First-principles data

Q: What does HSE give for the Sr_{Rb} defect (site 2 of 2) in ordered Cs0.2Rb0.8I (R-3m) (sublattice concentration 1/12)?
A: The theoretical maximum bandgap in the neighbourhood of the Fermi energy is 4.486 eV and the theoretical gap between the highest occupied and lowest unoccupied levels is 0.000 eV.

Q: What does HSE06+D3(BJ) give for the V_{Mg}^{0} defect in MgSb4Te7 (P-3m1) (48-site supercell)?
A: The theoretical maximum bandgap in the neighbourhood of the Fermi energy is 0.377 eV and the theoretical gap between the highest occupied and lowest unoccupied levels is 0.000 eV.

Q: What does r2SCAN+rVV10 give for alpha-arsenic telluride (C2/m)?
A: The theoretical maximum bandgap in the neighbourhood of the Fermi energy is 0.594 eV and the theoretical gap between the highest occupied and lowest unoccupied levels is 0.594 eV.
Measurements on As2Te3 (C2/m) find a band gap of 1.0 eV (monoclinic, 0 K).

Task: estimate the HSE result for a neutral As interstitial in SrCaAg2As2 (P-3m1) (24-atom cell).
Answer: theoretical maximum bandgap in the neighbourhood of the Fermi energy 0.428 eV and theoretical gap between the highest occupied and lowest unoccupied levels 0.000 eV

Q: What does optB86b-vdW give for hexagonal YGaO3 (P6_3cm)?
A: The theoretical maximum bandgap in the neighbourhood of the Fermi energy is 3.116 eV and the theoretical gap between the highest occupied and lowest unoccupied levels is 3.116 eV.

Task: estimate the HISS result for the Ru_{Ge} defect in post-perovskite magnesium metagermanate (sublattice concentration 1/6).
Answer: theoretical maximum bandgap in the neighbourhood of the Fermi energy 3.591 eV, theoretical gap between the highest occupied and lowest unoccupied levels 3.591 eV and cell spin magnetic moment 2 μB
As measured, undoped MgGeO3 (Pbca) has an optical gap of 5.68 eV (polycrystal, 295 K, diffuse reflectance).

Q: What does GGA-PBEsol give for the Bi_{Cu} defect in 3R-LaCuO2 (sublattice concentration 1/8) (remark: doubtful: the moment doesn't fit the electron count, so bands are partly filled on this k-mesh)?
A: The theoretical maximum bandgap in the neighbourhood of the Fermi energy is 1.165 eV and the theoretical gap between the highest occupied and lowest unoccupied levels is 0.000 eV.

Q: What does LDA give for the P_{Mo} defect in molybdenum trioxide-II (P2_1/m) (sublattice concentration 1/8) (remark: doubtful)?
A: The theoretical maximum bandgap in the neighbourhood of the Fermi energy is 1.343 eV.
In the lab, undoped MoO3 (Pnma) shows a band gap of 2.8 eV (powder, diffuse reflectance).

Task: estimate the HSE result for the Pb_{i}^{0} defect in ordered PbS0.75Se0.25 (Fmm2) (32-site supercell).
Answer: theoretical maximum bandgap in the neighbourhood of the Fermi energy 0.362 eV and theoretical gap between the highest occupied and lowest unoccupied levels 0.362 eV

Task: estimate the r²SCAN result for cubic perovskite CsYbBr3.
Answer: theoretical maximum bandgap in the neighbourhood of the Fermi energy 0.905 eV and theoretical gap between the highest occupied and lowest unoccupied levels 0.905 eV

Task: estimate the HSE result for tungsten diselenide (WSe2) (P-6m2).
Answer: theoretical maximum bandgap in the neighbourhood of the Fermi energy 1.569 eV and theoretical gap between the highest occupied and lowest unoccupied levels 1.569 eV
When WSe2 (P-6m2) is measured, the optical gap is 1.65 eV (film, 1 layer, A exciton absorption peak).

Q: What does r²SCAN give for a freestanding sheet of Te2As2S (remark: doubtful: the k-points may have missed a band edge, or a crossing of bands)?
A: The theoretical maximum bandgap in the neighbourhood of the Fermi energy is 0.318 eV and the theoretical gap between the highest occupied and lowest unoccupied levels is 0.318 eV.

Q: What does HSE give for the In_{Ga} defect (next to 2 N) in Ga3NAs2 (C222_1) (sublattice concentration 1/12)?
A: The theoretical maximum bandgap in the neighbourhood of the Fermi energy is 0.910 eV and the theoretical gap between the highest occupied and lowest unoccupied levels is 0.910 eV.

Q: What does HSE give for the V_{O}^{0} defect (next to 2 Ge and 1 Si) in ordered Ge0.5Si0.5O2 (I4_1md) (48-site supercell)?
A: The theoretical maximum bandgap in the neighbourhood of the Fermi energy is 4.436 eV and the theoretical gap between the highest occupied and lowest unoccupied levels is 4.436 eV.

Task: estimate the HSE result for the P_{Se} defect (site 3 of 7) in ordered ZnS0.125Se0.875 (P3m1) (sublattice concentration 1/21).
Answer: theoretical maximum bandgap in the neighbourhood of the Fermi energy 2.102 eV and theoretical gap between the highest occupied and lowest unoccupied levels 0.000 eV

Q: What does HSE give for vanadium on the Cd site (site 1 of 6) in MgCd6Te7 (R3m) (sublattice concentration 1/18)?
A: The theoretical maximum bandgap in the neighbourhood of the Fermi energy is 1.313 eV, the theoretical gap between the highest occupied and lowest unoccupied levels is 1.313 eV, the cell spin magnetic moment is 3 μB and the maximum spin magnetic moment on a single atom is 2.732 μB.